| Formula | Symmetry | System | experimental value | Functional | Remark | Result |
|---|---|---|---|---|---|---|
| ilmenite-type ZnSnO3 | R-3 | (0001) surface | - | band alignment in G0W0 (on r2SCAN's bands) | - | G0W0 electron affinity of the most stable surface 4.59 eV |
| Nb2WTc | Fm-3m | - | - | r2SCAN+rVV10 | - | D_calc 11.91 g/cm³; energy of cohesion 7.36 eV/atom; D(E_F) 0.55 per eV per atom |
| Ba–O in GaN | - | - | - | VASP (HSE06 on PBE+U geometries) | - | defect energy level relative to the valence band maximum 0.8766 eV; log10 hole capture coefficient -7.82 cm³/s; coefficient of radiative electron capture 1.04 10⁻¹³ cm³/s |
| orthorhombic Al4U(0 1 0) surface | Cmmm | - | - | RPBE | - | RPBE ΔE_ads(*Cl) -1.63 eV; RPBE E_ad(OH) -1.31 eV; RPBE adsorption energy difference ΔE_Cl − ΔE_OH -0.32 eV |
| monoclinic AlLi5Se4 | P2_1/m | - | - | DFT (r2SCAN) | - | volume 19.4 Å3/atom |
| orthorhombic BePt(0 2 1) surface | Cmcm | - | - | DFT (PBE) | - | surface energy γ 1.67 J/m2 |
| ZnTe co-doped with 10^17.35 cm⁻³ Li and 10^20.7 cm⁻³ S and grown at 770 °C with an anion share of 1 | - | - | - | VASP (PBEsol) | - | log10 of the free hole concentration p in cm⁻³ 19.00; log10 of the compensating charge density in e/cm³ 13.53; chemical-potential supersaturation 0.0545 eV |
| 1T-TaSe2 | - | - | TaSe2 (P63/mmc): volume 21.75 Å³/atom (diffraction) | r2SCAN+rVV10 | - | volume 22.1 Å3/atom |
| tetragonal IrNpP | I4_1md | - | - | DFT (r2SCAN) | - | heat of formation -1.19 eV/atom |
| rhombohedral Al9Ca2Ba4 | R-3m | - | - | DFT (r2SCAN) | - | heat of formation -0.30 eV/atom |
| hexagonal Hg3Li | P6_3/mmc | - | - | DFT (r2SCAN) | - | volume 21.5 Å3/atom |
| SnS (dopant: Na, doping density: 10^19.6/cm³, growth: 500 °C at anion share 0.98) | - | - | - | VASP (PBEsol) | - | log10 of the free hole concentration p in cm⁻³ 19.81; log10 of the compensating charge density in e/cm³ 12.71; chemical-potential supersaturation -0.304 eV |
| BMe2(SC(C)(C)C), 150 °C | - | - | - | Our DFT code (PBE-D3) | - | reaction energy E_rxn on the oxide substrate -0.51 eV; log₁₀ S (selectivity for oxide) -0.08; log₁₀(exposure to coat the hole/(Pa·s)) 4.91; log10 of the fractional coverage of the slower surface -0.04 |
| CuGaO2 doped to 10^20.63 cm⁻³ with magnesium, grown at 1100 °C in 10^−2 bar of hydrogen with anion and copper shares of 0.53 and 1 respectively, and subsequently annealed at 775 °C | - | - | - | Our DFT code (r2SCAN) | hydrogen from H2 or its compound with the anion, whichever gives it the lower chemical potential | log10 of the compensating charge density in e/cm³ 15.54 |
| monoclinic Zn2P2S6 | C2/m | - | - | rev-vdW-DF2 | - | volume 19.9 Å3/atom |
| orthorhombic CaBaSiSe2S2 | Pnma | - | - | DFT (r2SCAN) | - | heat of formation -1.70 eV/atom |
| orthorhombic Ru4SiP(1 0 0) surface | Pmn2_1 | - | - | RPBE | - | RPBE ΔE_ads(*N) -0.63 eV; RPBE ΔE_ads(*O) -0.13 eV; ΔE_N* − ΔE_O* (RPBE) -0.51 eV |
| MgPd2Sb | Fm-3m | - | - | DFT (r2SCAN) | - | net spin moment 0.00 μ_B/atom |
| La2PtGe | Amm2 | - | - | DFT (r2SCAN) | - | volume 26.5 Å3/atom |
| AlIn3PAs3 on AlGaAsSb at +0.95% strain, cation first | - | - | - | DFT (PBEsol) | - | magnitude of the barrier-layer strain ε_b 0.427 % |
| monoclinic ThTeClF | P2_1/m | - | - | r2SCAN+D4 | - | D_calc 6.98 g/cm³ |
| smithsonite (ZnCO3) | - | - | - | DFT (r2SCAN) | - | net spin moment 0.00 μ_B/atom |
| calcium ferrite-type TiScNaO4 | - | - | - | r2SCAN+rVV10 | - | heat of formation -3.28 eV/atom |
| pyrochlore Ta2Hg2O7 | - | - | - | r2SCAN+rVV10 | - | D_calc 10.19 g/cm³; energy relative to the most stable decomposition products -26 meV atom⁻¹; energy of cohesion 5.67 eV/atom |
| orthorhombic RhOF | Pmmn | - | - | r2SCAN+D4 | - | D_calc 6.65 g/cm³; energy relative to the most stable decomposition products 62 meV atom⁻¹ |
| rhombohedral PbNa2Cl6 | R-3 | - | - | r2SCAN+rVV10 | - | net spin moment 0.00 μ_B/atom |
| orthorhombic VPS | Immm | - | - | DFT (PBE) | - | maximum local magnetic moment 0.56 μ_B; saturation magnetisation μ_0M_s 0.15 T; magnitude of the spin polarization at the Fermi level 38 %; lowest energy among non-FM spin configurations, referenced to FM 4 meV per magnetic atom |
| orthorhombic PdCaAs | Pnma | - | - | DFT (r2SCAN) | - | heat of formation -1.05 eV/atom |
| Na2HfI6 | R-3 | - | - | r2SCAN+rVV10 | - | D_calc 4.86 g/cm³; energy relative to the most stable decomposition products -7 meV atom⁻¹; energy of cohesion 3.19 eV/atom |
| trigonal HgSrP2S6 | P312 | - | - | hybrid DFT (HSE06) | - | calculated minimum vertical gap between the valence and conduction bands 2.65 eV |
| hexagonal WC | - | - | density 15.7 g/cm³ (α, hexagonal, 293 K), cohesive energy 376 kcal/mol | DFT (r2SCAN) | - | D_calc 15.61 g/cm³; energy of cohesion 7.97 eV/atom; D(E_F) 0.136 per eV per atom |
| trigonal Pd3As2Se2 | P-3m1 | - | - | DFT (r2SCAN) | - | heat of formation -0.29 eV/atom |